WC run on rock-salt SnAs (Fm-3m, No. 225) finished: density of states within about 0.2 eV of the Fermi level = 0.310 states/eV per atom, mean Fermi velocity = 15.13 10⁵ m/s
DFT-PBEsol run on Hg2AsI (R3m, No. 160), (0001) biaxial strain, ε_∥ = +1.6%, ε_⊥ = 0 finished: density of states within about 0.2 eV of the Fermi level = 0.088 states/eV per atom, energy relative to the unstrained cell = 4.666 meV/atom, mean in-plane stress, positive in tension = 1.360 GPa
DFT-PBEsol run on TiWC2 (R-3m, No. 166) finished: density of states within about 0.2 eV of the Fermi level = 0.315 states/eV per atom, mean Fermi velocity = 5.973 10⁵ m/s
DFT-PBE run on SrZrNi4P4 (C2/m), at 6 GPa finished: density of states within about 0.2 eV of the Fermi level = 0.316 states/eV per atom
DFT (LDA) run on Fe2PI (R-3m, No. 166) finished: density of states within about 0.2 eV of the Fermi level = 1.054 states/eV per atom, mean Fermi velocity = 2.035 10⁵ m/s, spin polarisation near the Fermi level = -23.95 %, largest spin moment on one atom = 0.775 μB
DFT-PBE run on CoPbH3 (Cmcm, No. 63), at 4 gigapascals finished: density of states within about 0.2 eV of the Fermi level = 0.412 states/eV per atom
vdW-DF-C09 run on MgPd3 (Cmmm, No. 65), -3.6% [001] uniaxial strain, lateral dimensions fixed (remark: doubtful: the average over energy may be far from the value at the Fermi level itself, and can even change the other way) finished: density of states within about 0.2 eV of the Fermi level = 0.659 states/eV per atom, mean Fermi velocity = 4.279 10⁵ m/s
DFT-PBEsol run on β-ErH2 (Fm-3m, No. 225) (remark: doubtful: the run may have ended in a false, metastable or unconverged electronic or spin state) finished: density of states within about 0.2 eV of the Fermi level = 5.312 states/eV per atom, mean Fermi velocity = 0.348 10⁵ m/s, spin polarisation near the Fermi level = -95.65 %, largest spin moment on one atom = 2.466 μB; vs experimental value: ordered moment 2.75 μB (powder, for Er, 166Er Mössbauer hyperfine field)